At the PBEsol level, hexagonal K₆AuCuO₂ (P6̄m2) shows a density ρ of 2.897 g/cm^3, a mean distance to the closest neighbouring atom of 2.745 Å, a unit cell dimension a of 7.227 Å, a length of lattice vector c of 6.679 Å and a ⟨d⟩ from the K site to its 2 NNs of 2.527 Å.

At the PBE level, Sn2ZnTe3 (P-3m1) shows a density ρ of 6.381 g/cm^3, a mean distance to the closest neighbouring atom of 3.063 Å, a unit cell dimension a of 4.383 Å, a length of lattice vector c of 10.72 Å and a ⟨d⟩ from the Sn site to its 6 NNs of 3.172 Å.

At the LDA level, cubic Pd₂SbHg (Fm3̄m) shows a density ρ of 12.80 g/cm^3, a mean distance to the closest neighbouring atom of 2.825 Å, a unit cell dimension a of 6.525 Å and a ⟨d⟩ from the Sb site to its 8 NNs of 2.825 Å.

According to PBEsol, rhombohedral PdCo₃ (R3̄m) has a density ρ of 10.11 g/cm^3, a mean distance to the closest neighbouring atom of 2.460 Å, a unit cell dimension a of 2.560 Å, a length of lattice vector c of 24.58 Å and a ⟨d⟩ from the Co site to its 12 NNs of 2.527 Å.

According to r2SCAN, bcc In has a density ρ of 7.144 g/cm^3, a mean distance to the closest neighbouring atom of 3.261 Å, a unit cell dimension a of 3.765 Å and a ⟨d⟩ from the In site to its 8 NNs of 3.261 Å. When In (distorted ccp, I4/mmm) is measured, the density is 7.31 g/cm³.

According to PBE, tetragonal BaCuRuAs₂ (I4̄m2) has a density ρ of 6.902 g/cm^3, a mean distance to the closest neighbouring atom of 2.658 Å, a unit cell dimension a of 4.140 Å, a length of lattice vector c of 12.69 Å and a ⟨d⟩ from the Ru site to its 4 NNs of 2.457 Å.

At the PBEsol level, Pt3N (P6322) shows a density ρ of 18.51 g/cm^3, a mean distance to the closest neighbouring atom of 2.114 Å, a unit cell dimension a of 5.182 Å, a length of lattice vector c of 4.622 Å and a ⟨d⟩ from the Pt site to its 2 NNs of 2.114 Å.

At the PBEsol level, tetragonal ordered Ca₀.₅Sr₀.₅TiO₃ (P4/mmm) shows a density ρ of 4.574 g/cm^3, a mean distance to the closest neighbouring atom of 2.094 Å, a unit cell dimension a of 5.475 Å, a length of lattice vector c of 3.869 Å and a ⟨d⟩ from the Ca site to its 12 NNs of 2.729 Å.

At the PBE+D3(BJ) level, monoclinic NbPtS₄ (P2/m) shows a density ρ of 6.107 g/cm^3, a mean distance to the closest neighbouring atom of 2.425 Å, a unit cell dimension a of 5.427 Å, a b lattice parameter of 3.498 Å, a length of lattice vector c of 5.962 Å and a conventional unit-cell parameter β of 90.84 °.

According to PBEsol, hexagonal WNbCo₆ (P6̄m2) has a density ρ of 11.59 g/cm^3, a mean distance to the closest neighbouring atom of 2.452 Å, a unit cell dimension a of 5.066 Å, a length of lattice vector c of 4.062 Å and a ⟨d⟩ from the W site to its 12 NNs of 2.533 Å.

At the PBE level, rhombohedral ordered AlIn₀.₅Ga₀.₅S₃ (R3) shows a density ρ of 3.762 g/cm^3, a mean distance to the closest neighbouring atom of 2.425 Å, a unit cell dimension a of 6.252 Å, a length of lattice vector c of 16.86 Å and a mean first-shell distance ⟨R⟩ for the S site of 2.474 Å.

According to r2SCAN, cubic TaCd₃ (Pm3̄m) ((001)-plane biaxial strain: -0.5%) has a density ρ of 11.15 g/cm^3, a mean distance to the closest neighbouring atom of 3.000 Å, a shortest Cd–X distance (X in the first shell) of 3.000 Å, a d_max from Cd to its first coordination shell of 3.015 Å and a strain perpendicular to the (001) plane of 0.525 %.

At the r2SCAN+rVV10 level, rhombohedral Ga₆N₅As (R32) shows a density ρ of 5.125 g/cm^3, a mean distance to the closest neighbouring atom of 1.895 Å, a unit cell dimension a of 5.769 Å and a mean first-shell distance ⟨R⟩ for the Ga site of 1.873 Å.

At the PBE level, zinc-blende GaAs (F4̄3m) ((001)-plane biaxial strain: -2%) shows a density ρ of 5.125 g/cm^3, a mean distance to the closest neighbouring atom of 2.479 Å, a shortest Ga–X distance (X in the first shell) of 2.479 Å, a d_max from Ga to its first coordination shell of 2.479 Å and a strain perpendicular to the (001) plane of 1.734 %. Measurements on unstrained GaAs (cubic, F-43m) find a density of 5307 kg/m³ (single crystal).

At the PBEsol level, C15 YAl₂ ((001)-plane biaxial strain: +0.5%) shows a density ρ of 3.955 g/cm^3, a mean distance to the closest neighbouring atom of 2.921 Å, a shortest Al–X distance (X in the first shell) of 2.765 Å, a d_max from Al to its first coordination shell of 2.774 Å and a strain perpendicular to the (001) plane of -0.192 %. Experiment gives unstrained YAl2 (Fd-3m) a density of 3.933 g/cm³ (X-ray density).

At the r2SCAN level, monoclinic Mg₃Pb₃Zn₂S₈ (C2/m) shows a density ρ of 5.360 g/cm^3, a mean distance to the closest neighbouring atom of 2.590 Å, a unit cell dimension a of 25.16 Å, a b lattice parameter of 3.784 Å, a length of lattice vector c of 7.082 Å and a conventional unit-cell parameter β of 96.15 °.

At the PBEsol level, hexagonal close-packed La shows a density ρ of 6.690 g/cm^3, a mean distance to the closest neighbouring atom of 3.649 Å, a unit cell dimension a of 3.649 Å, a length of lattice vector c of 5.980 Å and a ⟨d⟩ from the La site to its 12 NNs of 3.653 Å. Measurements on La (hcp, P63/mmc) find a density of 6.17 g/cm³.

At the PBEsol level, tetragonal CsInS₂ (I4̄2d) shows a density ρ of 4.121 g/cm^3, a mean distance to the closest neighbouring atom of 2.708 Å, a unit cell dimension a of 7.561 Å, a length of lattice vector c of 8.791 Å and a ⟨d⟩ from the Cs site to its 4 NNs of 3.421 Å.

According to PBEsol, orthorhombic SiO₂ (Ima2) has a density ρ of 1.826 g/cm^3 and a mean distance to the closest neighbouring atom of 1.615 Å. When SiO2 (α tridymite, C2/c) is measured, the density is 2270 kg/m³.

According to PBEsol, elpasolite Cs2NaYBr6 (Fm-3m) has a density ρ of 4.024 g/cm^3, a mean distance to the closest neighbouring atom of 3.007 Å, a unit cell dimension a of 11.23 Å and a ⟨d⟩ from the Br site to its 2 NNs of 2.807 Å. In the lab, it shows a = 11.305 Å (diffraction). In the lab, Cs2NaYBr6 (Fm-3m) shows a density of 3.9 g/cm³ (Ce-doped).

At the rev-vdW-DF2 level, rock-salt SnSe (Fm3̄m) ((001)-plane biaxial strain: -0.75%) shows a density ρ of 6.085 g/cm^3, a mean distance to the closest neighbouring atom of 2.990 Å, a shortest Sn–X distance (X in the first shell) of 2.990 Å, a d_max from Sn to its first coordination shell of 3.016 Å and a strain perpendicular to the (001) plane of 0.111 %. In the lab, unstrained SnSe (orthorhombic, Pnma) shows a density of 6.19 g/cm³.

At the PBEsol level, rhombohedral ordered Al₀.₂₅Ga₀.₇₅P (R3m) shows a density ρ of 3.703 g/cm^3, a mean distance to the closest neighbouring atom of 2.356 Å, a unit cell dimension a of 3.850 Å, a length of lattice vector c of 37.73 Å and a ⟨d⟩ from the Al site to its 4 NNs of 2.361 Å.

According to PBE, rock-salt TiN ((001)-plane biaxial strain: +0.75%) has a density ρ of 5.303 g/cm^3, a mean distance to the closest neighbouring atom of 2.116 Å, a shortest N–X distance (X in the first shell) of 2.116 Å, a d_max from N to its first coordination shell of 2.140 Å and a strain perpendicular to the (001) plane of -0.357 %. In the lab, unstrained TiN (Fm-3m) shows a density of 5.43 g/cm³ (theoretical (fully dense) value).

At the PBE level, rhombohedral ordered Mg₀.₅Cd₀.₅Se (R3m) shows a density ρ of 4.338 g/cm^3, a mean distance to the closest neighbouring atom of 2.617 Å, a unit cell dimension a of 4.310 Å, a length of lattice vector c of 21.04 Å and a ⟨d⟩ from the Cd site to its 4 NNs of 2.666 Å.

According to PBEsol, orthorhombic YZrTaV (Pmm2) has a density ρ of 8.496 g/cm^3, a mean distance to the closest neighbouring atom of 2.864 Å, a unit cell dimension a of 3.447 Å, a b lattice parameter of 4.547 Å, a length of lattice vector c of 5.138 Å and a ⟨d⟩ from the Y site to its 14 NNs of 3.204 Å.

According to r2SCAN, Pt3CdO6 (Cmmm) has a density ρ of 11.13 g/cm^3, a mean distance to the closest neighbouring atom of 2.036 Å, a unit cell dimension a of 7.243 Å, a b lattice parameter of 10.22 Å, a length of lattice vector c of 3.197 Å and a ⟨d⟩ from the Cd site to its 8 NNs of 2.406 Å.

According to PBEsol, hexagonal Pd₃Ir₃GeSi₂ (P6̄) has a density ρ of 13.27 g/cm^3, a mean distance to the closest neighbouring atom of 2.441 Å, a unit cell dimension a of 6.343 Å, a length of lattice vector c of 3.680 Å and a ⟨d⟩ from the Ir site to its 4 NNs of 2.426 Å.

According to LDA, orthorhombic PbZn₄Se₅ (Imm2) has a density ρ of 5.951 g/cm^3, a mean distance to the closest neighbouring atom of 2.461 Å, a unit cell dimension a of 3.996 Å, a b lattice parameter of 21.23 Å, a length of lattice vector c of 5.682 Å and a ⟨d⟩ from the Zn site to its 4 NNs of 2.429 Å.

According to PBE, A15 V₃Ga (Pm3̄n) has a density ρ of 6.691 g/cm^3, a mean distance to the closest neighbouring atom of 2.470 Å, a unit cell dimension a of 4.798 Å and a minimum distance from Ga to any other atom of 2.682 Å. As measured, V3Ga (Pm-3n) has a density of 6.6 g/cm³ (A15 (Cr3Si type)) and a = 4.816 Å (A15).

According to PBEsol, scheelite-type CeAsO₄ has a density ρ of 6.073 g/cm^3, a mean distance to the closest neighbouring atom of 1.847 Å, a unit cell dimension a of 5.154 Å, a length of lattice vector c of 11.49 Å and a ⟨d⟩ from the Ce site to its 8 NNs of 2.450 Å. When it is measured, a = 5.146 Å (powder X-ray diffraction).

At the PBEsol level, monoclinic Ge₂SnN₄ (Cc) shows a density ρ of 6.102 g/cm^3, a mean distance to the closest neighbouring atom of 1.869 Å, a unit cell dimension a of 6.920 Å, a b lattice parameter of 10.06 Å, a length of lattice vector c of 6.054 Å and a conventional unit-cell parameter β of 124.3 °.

According to PBEsol, GeSiAs2O (Cc) has a density ρ of 4.340 g/cm^3, a mean distance to the closest neighbouring atom of 1.981 Å, a unit cell dimension a of 10.53 Å, a b lattice parameter of 6.351 Å, a length of lattice vector c of 6.099 Å and a conventional unit-cell parameter β of 90.41 °.